Compound; Method; Near-Fermi-level density of states (DOS, window half-width ≈ 0.2 eV) [states/eV per atom]; Fermi-surface average of vF [10⁵ m/s]; G_VRH [GPa]; Hill-averaged Young's modulus [GPa]; Elastic stiffness constant C11 [GPa]; Elastic stiffness constant C12 [GPa]; experimental value
rock-salt VN; GGA-PBE; 0.844; 4.310; 158.1; 405.9; 610.0; 165.2; "shear modulus = 142 GPa (NaCl type), Young's modulus = 380 GPa (cubic, 298 K); VN (Fm-3m): C11 = 533 GPa (film, line-focus acoustic microscopy), C12 = 135 GPa (film, line-focus acoustic microscopy)"